Formula, Symmetry, System, Theory, Result, measured
calcite calcium carbonate, #167, pressure: 16 GPa, HSE06, atomic volume 10.7 Å³/atom, "CaCO3 (R-3c) at ambient pressure: volume 12.23 Å³/atom (298 K, diffraction)"
Ag2ZrCl6, R-3, "+2% biaxial strain in the (0001) plane, other dimensions held", r2SCAN+rVV10, computed minimum vertical band gap 3.058 eV, -
lutetium orthotantalate, #88, -, r2SCAN+D3(BJ), hole effective mass (harmonic mean over directions) 2.032 mₑ, -
Sn4CdSTe4, R3m, -, PBE0, computed minimum vertical band gap 0.818 eV, -
YCuAl5, #123, -, PBEsol, ΔH_f -0.29 eV atom⁻¹, -
Ag2HgGeS3Te, #8, "biaxially strained by +3% in the (001) plane, cell otherwise fixed", PBEsol, min. optical phonon freq. at Γ (imag. as negative) 25.27 1/cm, -
TiGaAs, #129, -, r2SCAN, atomic volume 16.8 Å³/atom, -
Ga2AlB2Sb5, #160, -, r2SCAN, atomic volume 24.5 Å³/atom, -
KNaCa2I2Br4, #38, -, r2SCAN, low-frequency dielectric constant 8.0, -
CaLaPd, #63, -, PBEsol, bulk modulus 36 GPa, -
Ti3W2Si2C7, #160, -, HISS, computed bandgap 0.00 eV, -
zirconium monosulfide, #129, -1% (001) biaxial strain, HSE06, electronic density of states near the Fermi level (within about 0.2 eV) 0.562 states/eV per atom; mean Fermi velocity ⟨v_F⟩ 4.811 10⁵ m/s; energy difference ΔE with respect to the unstrained lattice 3.294 meV atom⁻¹; mean in-plane stress (negative in compression) -3.071 GPa, -
Ga4NP2As, #25, -, HSE06, computed bandgap 0.95 eV, -
Sr2SeF2, #139, -, PBEsol+D4+SOC, computed bandgap 3.04 eV, -
InAl3AsBi3, Amm2, on the lattice of InAl3AsSb3, PBEsol, min. optical phonon freq. at Γ (imag. as negative) 18.26 1/cm, -
TaHfMoRh, #99, -, PBEsol, bulk modulus 215 GPa, -